{"compound": "inverse spinel CuGa2O4", "space_group": "Imma, orthorhombic", "system": "Si at the Ga position (4-fold site), on 1 of 8 sublattice sites", "method": "LDA+U", "calculated largest gap near EF [eV]": 1.183, "calculated energy gap between occupied and unoccupied states [eV]": 0.000, "expt.": "CuGa2O4 (amorphous): optical gap 3.59 eV (film, as-deposited by RF sputtering, not crystallized, Tauc plot)"}
{"compound": "Ca2LaNbO6", "space_group": "Pc, monoclinic", "method": "DD-RSH-CAM", "calculated largest gap near EF [eV]": 6.581, "calculated energy gap between occupied and unoccupied states [eV]": 6.581}
{"compound": "BaCu3O4", "space_group": "Cmmm", "system": "Y substituting for Ba, 1 in 4", "method": "HSE06", "remark": "doubtful: the moment doesn't fit the electron count, so bands are partly filled on this k-mesh", "calculated largest gap near EF [eV]": 2.232, "calculated energy gap between occupied and unoccupied states [eV]": 0.000, "net spin magnetic moment per cell [μB]": 4.75, "maximum spin magnetic moment on a single atom [μB]": 0.646}
{"compound": "MgHgSe2", "space_group": "Pmn21", "system": "Cl substituting for Se (next to 1 Hg and 3 Mg), 1 in 16", "method": "HSE06", "calculated largest gap near EF [eV]": 1.099, "calculated energy gap between occupied and unoccupied states [eV]": 0.000}
{"compound": "Mo4S2Se3Te3", "space_group": "P1, triclinic", "system": "Cl at the Te position (site 3 of 3), on 1 of 6 sublattice sites", "method": "MS-B86bl", "calculated largest gap near EF [eV]": 0.584, "calculated energy gap between occupied and unoccupied states [eV]": 0.000}
{"compound": "Mg2Zn6S7Se", "space_group": "Cm, monoclinic", "system": "Cu at the Zn position (site 1 of 6), on 1 of 12 sublattice sites", "method": "r2SCAN+SOC", "calculated largest gap near EF [eV]": 2.379, "calculated energy gap between occupied and unoccupied states [eV]": 0.000}
{"compound": "K2LiSb", "space_group": "Cmcm, orthorhombic", "system": "Na at the Li position, on 1 of 8 sublattice sites", "method": "HSE06", "calculated largest gap near EF [eV]": 1.170, "calculated energy gap between occupied and unoccupied states [eV]": 1.170}
{"compound": "Mn2GeBr6", "space_group": "C2/m", "system": "Cr substituting for Mn, 1 in 8", "method": "HSE06", "calculated largest gap near EF [eV]": 2.966, "calculated energy gap between occupied and unoccupied states [eV]": 2.966, "net spin magnetic moment per cell [μB]": 39, "maximum spin magnetic moment on a single atom [μB]": 4.564}
{"compound": "Hf5S8Se2", "space_group": "P3m1, trigonal", "system": "neutral vacant Se site (site 2 of 2), supercell of 45 atoms", "method": "HSE06+D3(BJ)", "remark": "doubtful: the k-mesh, or the interpolation on it, may be too coarse", "calculated largest gap near EF [eV]": 0.875, "net spin magnetic moment per cell [μB]": 0.497, "maximum spin magnetic moment on a single atom [μB]": 0.075, "expt.": "undoped HfS1.6Se0.4 (alloy, P-3m1): band gap 1.73 eV (300 K, optical absorption edge)"}
{"compound": "Cs2GeClBr5", "space_group": "I4mm, tetragonal", "method": "RS-DDH", "remark": "doubtful", "calculated largest gap near EF [eV]": 3.006}
{"compound": "KIO2F2", "space_group": "Pca21", "system": "Ge substituting for I, 1 in 4", "method": "ωB97X", "remark": "doubtful", "calculated largest gap near EF [eV]": 6.681}
{"compound": "rhombohedral LaCoO3", "method": "HSE06", "calculated largest gap near EF [eV]": 2.638, "calculated energy gap between occupied and unoccupied states [eV]": 2.638, "expt.": "band gap 0.6 eV (rhombohedral distorted perovskite)"}